First-principles data

Formula, Symmetry, System, measured, Functional, Remark, Result
Bi4CdZnO12, Pm, -, -, BLYP, doubtful: the gap is so narrow that the bands may be crossed or inverted, computed electronic band gap 0.12 eV
InGa3Sb4, R3m, "Sn substituting for Ga (site 2 of 3), 1 in 12", -, DFT-LDA, doubtful, substitution energy E_sub 0.58 eV
ordered In0.5Ga0.5S, P63mc, "freestanding sheet, thickness of 2 layers", -, r²SCAN+D3(BJ), -, cleavage energy 0.28 J m-2
ZrCdCSe, P3m1, "Hf substitutional on Zr, 1 in every 9 substituted", -, HSE06 hybrid DFT, -, computed maximum gap around the Fermi energy 1.558 eV; computed energy separation between the highest filled and lowest empty states 1.558 eV
Si2GeSn, Pmma, "As substituting for Sn, 25% As", -, DFT-LDA, doubtful, density of states N(E) averaged over approximately EF ± 0.4 eV 0.225 states/eV per atom
Co, -, "(111)-cut slab, ~8 Å thick, outermost Co replaced by Ni", -, DFT (PBE), -, mean nearest-neighbor separation 2.465 Å; distance between the outermost atomic planes 6.003 Å; substituent–host nearest-neighbor distance in the film 2.466 Å
YAlO3, R-3c, "(11-20) surface, 10.5 Å film", -, DFT-LDA, doubtful: it includes the strain energy of another functional's geometry, specific surface energy 1.75 J m-2
GaAs, -, "(110)-oriented surface, 12.2 Å slab", "surface energy = 0.86 J/m² (zinc-blende, (110) face)", r²SCAN+D3(BJ)+SOC, doubtful: it includes the strain energy of another functional's geometry, specific surface energy 0.85 J m-2
Si3GeSn2, Imm2, -, -, PET-OMat-S (machine-learned potential), -, elastic-constant Debye temperature TD 292.9 K
Y2Sc2InN5, I4mm, "(110) surface, 7.0 Å film", -, DFT (PBEsol), -, CBM depth below vacuum 2.59 eV
AgCu3Li4S4, I-42m, -, -, DFT (PBEsol), doubtful: the gap is so narrow that the bands may be inverted, directionally averaged hole effective mass (harmonic mean) 0.199 mₑ
Co2InNa3O6, C2/m, -, -, DFT (PBEsol), -, crystal density 5.313 g cm⁻³; mean nearest-neighbor separation 2.050 Å; lattice constant a 5.207 Å; lattice constant b 9.027 Å; unit-cell parameter c 5.569 Å; interaxial angle β in the conventional cell 108.3 degrees
O3-type CrNaS2, -, "neutral Cr vacancy, calculated in a cell of 28 atoms", -, r2SCAN meta-GGA, -, total magnetic moment per cell 15 μ_B; largest single-site spin moment (m_max) 2.635 μ_B
Ir, -, -, -, DFT (PBE), -, density of states N(E) averaged over approximately EF ± 0.2 eV 0.975 states/eV per atom; Fermi-surface average of vF 7.502 10⁵ m/s
Ga2AsI, Cm, -, -, DFT-LDA, doubtful: it includes the strain energy of another functional's geometry, heat of formation -0.22 eV atom⁻¹
vacancy-ordered double perovskite Cs2TeCl6, Fm-3m, "(111) surface, 12.5 Å film", -, HSE06 hybrid DFT, -, CBM depth below vacuum 3.08 eV
Cd4STe2Se, Pmm2, -, -, DFT-LDA, -, directionally averaged hole effective mass (harmonic mean) 0.119 mₑ; G_VRH 15.57 GPa; VRH-averaged elastic modulus E 42.55 GPa; max. Γ phonon freq. (computed cell) 266.1 cm-1; formation energy referenced to the Pmm2 phases of Cd4SSe3 and Cd4STe3 11.50 meV atom⁻¹; VRH Poisson's ratio 0.367
CuGaSSe, Cc, -, -, PET-OMAD-S (machine-learned potential), without LO-TO splitting, top zone-centre optical mode 331 cm-1
ordered AlP0.4As0.6, R3m, "Pb substitutional on Al (site 3 of 5), 1 in every 15 substituted", -, PBEsol+D3(BJ), doubtful: it includes the strain energy of another functional's geometry, substitution energy E_sub 2.23 eV
Al3NPAs, Imm2, "(010) surface, 7.4 Å film", -, r2SCAN meta-GGA, -, specific surface energy 0.83 J m-2
NaH, Fm-3m, "(110) surface, 10.2 Å film", -, DFT-LDA, -, CBM depth below vacuum 1.33 eV
Al2GaP3, P3m1, "(11-20)-oriented surface, 7.8 Å slab", -, AM05, -, "computed direct gap Eg,dir 1.488 eV"
PdZnAl4, R-3m, -, -, DFT (PBEsol), -, density of states N(E) averaged over approximately EF ± 0.4 eV 0.303 states/eV per atom
Ni2LaGe2, I4/mmm, -, "band gap = 0 eV (a metal, no gap)", DFT (PBEsol), -, computed electronic band gap 0.00 eV
FeB-type NiY, -, "(010)-oriented surface, 8.1 Å slab", -, revPBE, doubtful: it includes the strain energy of another functional's geometry, specific surface energy 1.16 J m-2
Co3Ru, P63/mmc, "(0001) surface, 4.0 Å film", -, DFT (PBEsol), -, mean nearest-neighbor separation 2.413 Å; height difference between the highest and lowest nuclei in the film 1.947 Å; min. internuclear distance 2.404 Å
BiNaS2, R-3m, -, "BiNaS2 (alloy, Fm-3m): band gap = 1.4 eV (nanostructure, optical absorption)", r2SCAN meta-GGA, -, computed maximum gap around the Fermi energy 1.817 eV; computed energy separation between the highest filled and lowest empty states 1.817 eV
TaTiS2Te2, C2/m, -, -, PBE+D3(BJ), -, heat of formation -0.89 eV atom⁻¹
ordered Sn1.5Ge1.5N4, R3, -, -, DFT (PBEsol), -, lattice constant a 10.06 Å; unit-cell parameter c 6.247 Å
Mo4S7Se, P3m1, -, -, PBE+D3(BJ), -, lattice constant a 3.164 Å; unit-cell parameter c 24.33 Å
ordered GaAs0.75P0.25, P-43m, -, -, r2SCAN meta-GGA, -, lattice constant a 5.612 Å; crystal density 5.023 g cm⁻³; mean nearest-neighbor separation 2.408 Å; mean separation ⟨d⟩ between arsenic and its 4 closest neighbors 2.445 Å
GaSb, -, "Ge substitutional on Sb, 1 in every 16 substituted", -, DFT (PBEsol), doubtful, substitution energy E_sub 0.28 eV